We ran DFT (PBEsol) on tetragonal MgHfPd (P4/nmm) and found that its magnetization M is 0.00 μB per atom.

When Y4O4TeF2 (I4/mmm) is calculated with r2SCAN meta-GGA, the mean atomic volume is 16.0 Å³ per atom.

When a (21-30) slab of hexagonal Tl3VO4 (P63) is calculated with r2SCAN meta-GGA, the surface energy γ is 0.17 J/m2.

When orthorhombic CsCuThSe3 (Cmcm) (elements: metals) is calculated with HSE06 hybrid DFT (remark: another defect is cheaper), the lowest formation energy of an AB + BA antisite defect pair is 2.54 eV.

We ran optB86b-vdW on hexagonal GeTe (P63mc) and found that its mean atomic volume is 28.4 Å³ per atom. Experiment gives GeTe (Fm-3m) a volume of 26.81 Å³/atom (diffraction).

We ran r2SCAN meta-GGA on a neutral S vacancy in tetragonal NaSr4SiS4 (P-421m) and found that its ΔM_tot per vacancy is 0.00 μ_B.

When trigonal IrPd7Sb8 (P-3m1) is calculated with r2SCAN meta-GGA, the ρ is 9.69 g/cm³, the cohesive energy (E_coh) is 3.91 eV atom⁻¹ and the Fermi-level density of states is 0.534 per eV per atom.

We ran r2SCAN meta-GGA on Ta2NiAl3 (P63/mmc) and found that its rms Fermi velocity is 4.16 10⁵ m/s, its Drude plasma frequency for E ∥ a is 2.32 eV, its ωp,b is 2.32 eV and its c-axis plasma energy ħω_p is 4.11 eV.

We ran r2SCAN meta-GGA on tetragonal Na2La2Ti2GeO10 (I4/mmm) (face: (0 0 1)) and found that its A({001})/A_total from the Wulff construction is 55 %.

When triclinic Sc9Bi5O5 (P-1) is calculated with r²SCAN+rVV10, the bulk modulus is 88 GPa.

When a (102) slab of famatinite Cu3SbS4 is calculated with r2SCAN meta-GGA, the surface energy γ is 0.32 J/m2.

We ran r2SCAN meta-GGA on orthorhombic NaDyTi2O6 (Pmn21) (remark: 4f moments left out) and found that its magnetization M is 0.00 μB per atom.

When a (10-10) slab of hexagonal NiAg2Sn3 (P63/mmc) (ISPIN = 1) is calculated with r²SCAN+rVV10, the surface energy γ is 1.06 J/m2.

When Er5Pd2Au (Pnma) is calculated with r2SCAN meta-GGA, the ρ is 10.64 g/cm³, the E_hull (compound itself excluded from the hull) is 86 meV atom⁻¹ and the Fermi-level density of states is 0.93 per eV per atom.

When trigonal Hf3GeSe7 (P-3) is calculated with r2SCAN meta-GGA, the ΔHf is -1.27 eV atom⁻¹.

We ran r²SCAN, against HSE06's band edges on P on S's site in ZnBeS2 (Pmc21) and found that its trap depth of the deepest defect level, relative to the nearest band edge is 1.38 eV, its defect acceptor level above the valence band edge is 1.38 eV, its classical carrier capture barrier ΔEb is 4.69 eV and its E_peak of the acceptor emission is 2.65 eV.

When trigonal BiRhWO6 (P3) is calculated with r2SCAN meta-GGA, the magnetization M is 0.00 μB per atom.

We ran HSE06 hybrid DFT on NbGaSi (Fdd2) and found that its ρ is 6.83 g/cm³ and its E_hull (compound itself excluded from the hull) is 102 meV atom⁻¹.

We ran r2SCAN meta-GGA on tetragonal TaMnGa6 (P4/mmm) and found that its mean atomic volume is 15.3 Å³ per atom.

We ran r2SCAN meta-GGA on tetragonal Y5Pt7Se2 (I4/mmm) and found that its ρ is 11.41 g/cm³, its E_hull (compound itself excluded from the hull) is 20 meV atom⁻¹, its cohesive energy (E_coh) is 6.11 eV atom⁻¹ and its Fermi-level density of states is 0.35 per eV per atom.

We ran r²SCAN+rVV10 on orthorhombic Mg7Zn8AlOF31 (Cmm2) and found that its elastic shear modulus is 45 GPa and its Young's modulus of elasticity is 119 GPa.

When trigonal Ta4Al4Si2C9 (P-3m1) is calculated with r2SCAN meta-GGA, the bulk modulus is 240 GPa.

We ran r2SCAN meta-GGA on trigonal Li6Gd2UN6 (P-31m) and found that its ρ is 6.50 g/cm³, its E_hull (compound itself excluded from the hull) is -34 meV atom⁻¹ and its cohesive energy (E_coh) is 4.63 eV atom⁻¹.

When Sr3PoO6 (P21/c) is calculated with r2SCAN meta-GGA, the mean atomic volume is 15.8 Å³ per atom.